DFT results

## orthorhombic Ti2CuAl in Cmmm, +2.4% strain applied along the [100] axis
PET-OMat-S (machine-learned potential) results
volume: 15.3 Å³/atom

## tetragonal KCdSb in P4/nmm, -1.5% strain applied along the [110] axis
r2SCAN results
mean transverse strain: 0.446 %

## hcp Tl, biaxial ε∥ = -0.5%, (0001) plane
PBEsol results
remark: doubtful: the k-mesh, or the interpolation on it, may be too coarse; without LO-TO splitting
highest zone-center phonon: 88 cm-1

## CaF2 in P42/mnm
MACE-MPA-0 (machine-learned potential) results
volume: 16.6 Å³/atom
experimental value: CaF2 (Fm-3m): volume = 13.59 Å³/atom (diffraction)

## trigonal ScGa2AlN4 in P3m1
PBEsol results
hole mass (harmonic mean over directions): 0.783 m_e

## zinc-blende CdS in F-43m, at 2 GPa
PBEsol results
electron effective mass: 0.11 m_e
experimental value: CdS (P63mc) at ambient pressure: electron mass = 0.2 m_e (at Γ)

## α-cristobalite GeO2 in P41212, biaxial ε∥ = +1%, (001) plane
MACE-MPA-0 (machine-learned potential) results
volume: 16.4 Å³/atom
experimental value: unstrained GeO2 (P42/mnm): volume = 9.22 Å³/atom (diffraction)

## rhombohedral Li8PbO6 in R-3, biaxial ε∥ = -2%, (11-20) plane
HSE06@PBE results
calculated band gap: 4.17 eV

## trigonal Cd3MnAs2I2 in P3m1, alternating spin-up and spin-down (0001) planes
HSE06 results
calculated band gap: 0.49 eV

## tetragonal LuTaO4 in P-4m2
PBE results
hole mass (harmonic mean over directions): 1.458 m_e

## monoclinic AsSb3 in Cm
rVV10 results
lattice constant a: 12.15 Å
lattice constant b: 4.229 Å
lattice constant c: 4.857 Å
density: 5.862 g/cm³
mean distance to the nearest neighbour: 2.780 Å
β of the conventional cell: 92.34 °

## trigonal Ti2S3Se in P3m1
PBE+D3(BJ) results
lowest optical phonon at the zone centre (negative if imaginary): 44.43 cm⁻¹

## trigonal PtS2 in P-3m1
PBE+D3(BJ) results
remark: without LO-TO splitting
highest zone-center phonon: 332 cm-1
experimental value: PtS2 (P-3m1): highest zone-centre phonon = 343 cm⁻¹ (film, Raman)

## Co3In2Bi2 in C2/m
SevenNet-0 (machine-learned potential) results
shear modulus (Hill average): 29.66 GPa
Young's modulus (Hill average): 80.59 GPa
Poisson's ratio (Hill average): 0.359
longitudinal speed of sound in a polycrystal: 3.638 km/s
transverse speed of sound in a polycrystal: 1.708 km/s
elastic Debye temperature: 213.6 K

## rhombohedral InGaPSb in R3m
PBE results
volume: 28.4 Å³/atom

## RuO4 in C2/c, +0.75% biaxial strain in the (100) plane
rev-vdW-DF2 results
energy relative to the unstrained cell: -0.127 meV/atom
mean in-plane stress, positive in tension: 0.171 GPa